Simulation summary

Within DFT-r2SCAN, calcium fluoroberyllate (I4_1/a) (strained +5.4% in shear between [110] and [001]) is found to have an εs of 7.1. Within DFT-r2SCAN, Ga2Ag2Sr (I4/mmm) (remark: without LO-TO splitting) is found to have an ω_max(Γ) of 195 1/cm. RbCsH2I4 (I422) was studied in vdW-DF3-opt2, where its frequency of the lowest Γ-point optical mode (negative values denote imaginary frequencies) equals 17.10 1/cm. Within DFT-HSE06, SrAgSi3 (Fmm2) is found to have a calculated band gap Eg of 0.00 eV. Within r2SCAN+SOC, Cu2BeSiS3Se (Cm) is found to have an enthalpy of formation of -0.65 eV/atom. antiperovskite Ca3NSb (at a pressure of 4.5 GPa) was studied in DFT-PBEsol, where its frequency of the lowest Γ-point optical mode (negative values denote imaginary frequencies) equals 119.5 1/cm, its lattice thermal conductivity at 300 K, averaged over x, y and z equals 8.201 W/mK and its average lattice thermal conductivity of the isotopically pure crystal at 300 K equals 8.402 W/mK. Within optPBE-vdW, Na2HPS4 (Cm) is found to have a volume of 22.8 Å³/atom. InScCu2S3Te (P1) was studied in DFT-PBEsol, where its volume equals 21.6 Å³/atom. Within r2SCAN+D4, Cu2BeSiS4 (I-42m) (+3% biaxial strain in (100), no Poisson relaxation) is found to have an εs of 8.9. Within GW (G₀W₀@HSE06), Ga4CO4 (I-4) is found to have a calculated minimum direct band gap of 4.337 eV. Within PET-OMat-S (machine-learned potential), WTiC2 (P31m) is found to have a bulk modulus of 236 GPa. Within MACE-MPA-0 (machine-learned potential), L12 MnNi3 (Pm-3m) is found to have a volume of 11.4 Å³/atom. Experiment gives it a volume of 11.60 Å³/atom (diffraction).